Calculated properties

Q: What does OFR2 give for Hf2TiW3C2 (P3m1)?
A: The volume is 14.7 Å³ per atom.

Task: estimate the r2SCAN meta-GGA result for Hf3ZrO8 (P-4m2).
Answer: electron effective mass 1.07 electron masses

Task: estimate the HSE06+D3 result for C6H3Cl3 (No. 15).
Answer: computed band gap 4.88 eV

Q: What does BLYP give for NiCo2Ru (No. 8) (+1.5% shear strain between [100] and [010])?
A: The computed band gap is 0.00 eV.

Task: estimate the B1WC result for Cu2Na2Rb2SbP (No. 6).
Answer: computed smallest direct gap 1.508 eV and median energy of the optical transitions 3.938 eV

Q: What does DFT (PBEsol) give for AlAsO4 (No. 1)?
A: The electron effective mass is 0.67 electron masses.

Q: What does r2SCAN+D3(BJ) give for AgC2Se2O6F6 (P-1)?
A: The density is 3.333 g/cm³, the mean distance to the nearest neighbour is 1.526 Å, the lattice constant a is 5.046 Å, the lattice constant b is 5.134 Å and the lattice constant c is 11.16 Å.

Q: What does HSE06 hybrid DFT give for 6H-SiC (P63mc)?
A: The computed smallest direct gap is 4.125 eV, the shear modulus (Hill average) is 201.3 GPa, the Young's modulus (Hill average) is 468.9 GPa, the elastic constant C11 is 526.3 GPa, the elastic constant C12 is 116.8 GPa and the elastic constant C13 is 58.14 GPa.
Measurements on SiC (P63mc) find a shear modulus of 195 GPa (α (mainly 6H), ceramic, hot-pressed, Al-based sintering aid, ultrasonic wave speeds), a Young's modulus of 410 GPa (α (mainly 6H), ceramic, 99.3% dense, sintered with 3700 ppm B, minor graphite), a C11 of 501 GPa (6H, 300 K), a C12 of 111 GPa (6-layer polytype, single crystal, 300 K) and a C13 of 52 GPa (6-layer polytype, single crystal, 300 K). Measurements on SiC (cubic, F-43m) find a smallest direct gap of 6.0 eV (300 K).

Q: What does r2SCAN meta-GGA give for AuSrP (No. 187)?
A: The formation energy is -1.05 eV per atom.

Q: What does r2SCAN meta-GGA give for Al2In3N4Sb (No. 160) (at 3 GPa)?
A: The volume is 16.2 Å³ per atom.

Q: What does PET-MAD-S 1.6 (machine-learned potential) give for Sn2Pb3Si3 (Amm2) (-0.75% biaxial strain in the (001) plane)?
A: The volume is 31.1 Å³ per atom.

Task: estimate the r2SCAN meta-GGA result for KSrAs (P4/nmm) (on the lattice of KSrSb).
Answer: computed band gap 0.95 eV

Q: What does LDA+U give for Cr3Fe2O8 (No. 160)?
A: The magnetic moment is 0.62 μB per atom.

Q: What does DFT (PBEsol) give for SnAu2Mn (No. 225) (+1.5% uniaxial strain along [111])?
A: The lattice constant a is 6.603 Å, the density is 13.10 g/cm³, the mean distance to the nearest neighbour is 2.843 Å, the shortest distance from Mn to its first shell of neighbours is 2.841 Å, the longest distance from Mn to its first shell of neighbours is 2.914 Å and the mean transverse strain is -0.584 %.

Task: estimate the r2SCAN+D3(BJ) result for SiH3BrClF (No. 62).
Answer: formation energy -0.63 eV per atom

Q: What does DFT (PBEsol) give for MnP2 (No. 191) (remark: not the ground state)?
A: The volume is 12.9 Å³ per atom.